Calculations on Rb2PbBr2Cl4 [I4/mmm] with r2SCAN+rVV10 yield a net magnetic moment μ of 0.00 Bohr magnetons per atom.
Calculations on Na2Ca3Sb4 [P21/c] with r2SCAN+rVV10 yield an E_f of -0.89 eV per atom.
With r2SCAN, we obtain for RbCuMnS2 [I-4m2] a maximum local magnetic moment of 3.97 μB, a saturation magnetization of 0.00 T and an energy of the lowest non-ferromagnetic order relative to the ferromagnetic state of -156 meV per magnetic atom.
Calculations on Zr2Al3C4 [P63/mmc] with r2SCAN yield a net magnetic moment μ of 0.00 Bohr magnetons per atom.
Calculations on NaZnN [I4/mmm] with r2SCAN yield a calculated E_gap of 0.44 eV.
With r2SCAN+rVV10, we obtain for ordered EuI1.5Cl0.5 [Pmc21] an E_f of -2.09 eV per atom.
Calculations on Ra2BiScO6 [Fm-3m] with r2SCAN yield a cell volume per atom of 15.2 Å3/atom.
Calculations on Li3VS4 [P-43m] with r2SCAN+rVV10 yield a net magnetic moment μ of 0.00 Bohr magnetons per atom.
Calculations on CsMnBr2Cl2 [R-3] with r2SCAN yield a crystal density of 3.42 g/cm3, a ΔE vs. competing phases of 43 meV/atom and a cohesive energy Ec of 3.05 eV per atom.
With the Bethe-Salpeter equation (on r2SCAN's bands), we obtain for CsLa2I5 [I4/mcm] (gap: HSE06) a lowest singlet exciton binding energy from the Bethe–Salpeter equation of 0.339 eV, an energy separation from S1 to the first bright excitonic state of 129 meV, a total oscillator strength per unit volume of the lowest-energy bright exciton of 0.88 per nm³, an oscillator strength of the first bright exciton along its strongest polarization direction of 1.3 per nm³ and a ΔEST of 102.9 meV.
With r2SCAN+rVV10, we obtain for Na2(N3)I [P21/c] a cell volume per atom of 20.1 Å3/atom.
Calculations on thallium(I) arsenate [P63] with PBE yield an E_f of -1.07 eV per atom.
With RPBE, we obtain for CsYCdTe3 [R3m] (compare: structure) a volume V from the Hammer–Hansen–Nørskov functional (RPBE) of 40.96 Å3/atom and a RPBE formation energy of -1.077 eV per atom.
Calculations on ThRu2Si2 [I4/mmm] with r2SCAN yield a net magnetic moment μ of 0.00 Bohr magnetons per atom.
With PBE, we obtain for potassium beryllium phosphate [P63] a net magnetic moment μ of 0.00 Bohr magnetons per atom.
Calculations on Na7Re2N7 [R3] (without spin polarization) with r2SCAN yield an E_f of -0.34 eV per atom.
With r2SCAN+rVV10, we obtain for TlAuSe2 [P4/mbm] a net magnetic moment μ of 0.00 Bohr magnetons per atom.
With HSEsol, we obtain for LiTaN2 [R-3m] a net magnetic moment μ of 0.00 Bohr magnetons per atom.
With PBE, we obtain for FeSnSe2 [P21/m] a net magnetic moment μ of 0.00 Bohr magnetons per atom.
Experiment gives SiO2 (amorphous) a density of 2.27 g/cm³ (300 K). Experiment gives SiO2 (phase not stated) a cohesive energy of 445.8 kcal/mol (crystalline). With r2SCAN, we obtain for silica [I-42d] a crystal density of 2.23 g/cm3, a ΔE vs. competing phases of 6 meV/atom and a cohesive energy Ec of 6.47 eV per atom.
With r2SCAN+U fit to orders, Monte Carlo, we obtain for MnTi3O6 [P1] (transition: Curie) a TC from Jij fitted to energies of spin configurations of 74 K.
Calculations on Si2H6Se [P42nm] with r2SCAN+D4 yield an E_f of -0.08 eV per atom.
When As2Te3 (monoclinic, C2/m) is measured, the density is 6 g/cm³ (single crystal, 293 K). Calculations on As2Te3 [P-3m1] with r2SCAN+D4 yield a crystal density of 6.16 g/cm3 and a ΔE vs. competing phases of 21 meV/atom.
Calculations on CsRbSe [P4/nmm] with PBEsol yield a cell volume per atom of 44.6 Å3/atom.
Experiment gives LaVO4 (P21/c) a bulk modulus of 106 GPa (equation of state). With r2SCAN, we obtain for LaVO4 [P3121] a K0 of 40 GPa.
Calculations on FeTaO4 [I41md] with r2SCAN+U yield a maximal altermagnetic spin-splitting energy of 0.60 eV and a mean altermagnetic spin-splitting energy ⟨ΔE⟩ of 0.108 eV.
Calculations on CrV2O6 [P42nm] with r2SCAN+U yield a calculated minimum direct band gap of 0.35 eV.
With r2SCAN+rVV10, we obtain for MnNiGe [P4/nmm] a crystal density of 7.83 g/cm3, a cohesive energy Ec of 4.45 eV per atom and a D(EF) of 0.27 per eV per atom.
Calculations on CrZn2 [P6/mmm] with PBE yield an E_f of 0.09 eV per atom.
Calculations on sodium thioantimonate [R3c] with r2SCAN yield a crystal density of 2.79 g/cm3, a ΔE vs. competing phases of -15 meV/atom and a cohesive energy Ec of 3.14 eV per atom.
With r2SCAN+rVV10, we obtain for ordered Rb0.5Na0.5MnP [P4mm] a crystal density of 3.45 g/cm3, a ΔE vs. competing phases of 25 meV/atom and a cohesive energy Ec of 3.32 eV per atom.
Calculations on CaReO3 [P-1] with r2SCAN yield a calculated minimum direct band gap of 1.61 eV.